Calculated properties

Calculations on trigonal YSc5N6 (yttrium scandium nitride) [P-3m1, No. 164] with MACE-MPA-0 (machine-learned potential) yield a volume of 12.1 Å³ per atom.

Calculations on hexagonal TiNbVN3 (titanium niobium vanadium nitride) [P-6m2, No. 187] (P-6m2 ordering, 14% unlike pairs) with PET-OMat-S (machine-learned potential) yield a volume of 9.9 Å³ per atom.

Calculations on cubic NiO (nickel oxide) [Fm-3m, No. 225] with MACE-MPA-0 (machine-learned potential) yield a volume of 9.6 Å³ per atom. Experiment gives NiO (Fm-3m) a volume of 9.11 Å³/atom (diffraction).

Calculations on KYTi2O6 [I-42m] with DFT-PBEsol yield a volume of 11.3 Å³ per atom.

With PBE+U, we obtain for trigonal Sr5MgV3O12 (strontium magnesium vanadium oxide) [P31m, No. 157] a volume of 13.6 Å³ per atom.

Calculations on B2 ZnY with DFT-PBEsol yield a volume of 21.6 Å³ per atom. Experiment gives ZnY (Pm-3m) a volume of 22.90 Å³/atom (diffraction).

Calculations on In3As2P [P3m1] with PET-MAD-S 1.6+D3(BJ) (machine-learned potential) yield a volume of 27.1 Å³ per atom.

Calculations on In2GaAlO6 [Cm] with DFT-PBE yield a volume of 11.8 Å³ per atom.

With DFT-PBE, we obtain for monoclinic ordered In0.75Ga0.25Sb [Pm, No. 6] a volume of 34.8 Å³ per atom.

Calculations on trigonal Lu2Ge2O5 [P-3m1, No. 164] with DFT-PBEsol yield a volume of 14.7 Å³ per atom.

With DFT-PBE, we obtain for B1 YSb a volume of 29.9 Å³ per atom. Measurements on it find a volume of 29.28 Å³/atom (diffraction).

With PBE+D3(BJ), we obtain for hexagonal WS2 (tungsten sulfide) [P63/mmc, No. 194] a volume of 17.4 Å³ per atom. In experiments on WS2 (P63/mmc), the volume is 17.68 Å³/atom (diffraction).

With MACE-MPA-0 (machine-learned potential), we obtain for rhombohedral KScO2 (potassium scandium oxide) [R-3m, No. 166] (biaxially strained by +0.8% in the (0001) plane) a volume of 14.3 Å³ per atom.

With WC, we obtain for wolframite-type ScNbO4 [P2/c] a volume of 11.6 Å³ per atom.

Calculations on tetragonal ordered Zr0.5Ti0.5O2 [I-4m2, No. 119] (biaxially strained by -1.6% in the (001) plane) with PET-OMAD-S (machine-learned potential) yield a volume of 12.6 Å³ per atom.

Calculations on orthorhombic HfTaSi4 (hafnium tantalum silicide) [F222, No. 22] with DFT-PBE yield a volume of 15.4 Å³ per atom.

Calculations on CsCl-type CdSc with PET-OMat-S (machine-learned potential) yield a volume of 22.3 Å³ per atom.

With rigid-ion Morse (force field), we obtain for monoclinic ordered Mg0.125Zn0.875O [Pm, No. 6] a volume of 11.7 Å³ per atom.

With GFN1-xTB (tight binding), we obtain for rhombohedral Ti2CN [R-3m, No. 166] (+2.4% uniaxial strain parallel to [1-100]) a volume of 9.6 Å³ per atom.

With DFT-PBEsol, we obtain for monoclinic ordered Zr0.125Ti0.875N [P2/m, No. 10] a volume of 9.6 Å³ per atom.

With DFT-PBEsol, we obtain for Co4N [Pm-3m] (spins alternating (111) planes) a volume of 9.7 Å³ per atom.

Calculations on orthorhombic ordered SrTi0.5Hf0.5O3 [Amm2, No. 38] with DFT-PBE yield a volume of 13.4 Å³ per atom.

Calculations on tetragonal NbWO5 (niobium tungsten oxide) [I4mm, No. 107] with DFT-r2SCAN yield a volume of 18.4 Å³ per atom.

With DFT-PBEsol, we obtain for monoclinic Al3P2As [Cc, No. 9] a volume of 21.2 Å³ per atom.

With PET-OMat-S (machine-learned potential), we obtain for Pb2GeSi [C2/m] a volume of 29.5 Å³ per atom.

With PET-OMat-S (machine-learned potential), we obtain for half-Heusler MnNiSb a volume of 17.2 Å³ per atom. In experiments on MnNiSb (F-43m), the volume is 17.16 Å³/atom (diffraction).

Calculations on Pt5Ni3Ge2Si6 [Pm] (-1.2% uniaxial strain along [100]) with DFT-PBE yield a volume of 14.5 Å³ per atom.

Calculations on hexagonal InNi2 (under 6 GPa) with DFT-PBE yield a volume of 13.5 Å³ per atom. Experimentally, InNi2 (P63/mmc) at ambient pressure has a volume of 12.97 Å³/atom (diffraction).

Calculations on tetragonal CaNi4Sn2 intermetallic [I4/mcm, No. 140] with DFT-PBE yield a volume of 16.6 Å³ per atom.

With PET-OMAD-S (machine-learned potential), we obtain for tetragonal Cd3STe2 [I-4m2, No. 119] a volume of 30.8 Å³ per atom.

Calculations on trigonal CoCu5Sn6 intermetallic [P-3m1, No. 164] (-2% uniaxial strain parallel to [1-100]) with DFT-PBE yield a volume of 18.8 Å³ per atom.

Calculations on FeCo2NiB2 [Cm] (+2% biaxial strain in the (001) plane) with PET-OMat-S (machine-learned potential) yield a volume of 9.0 Å³ per atom.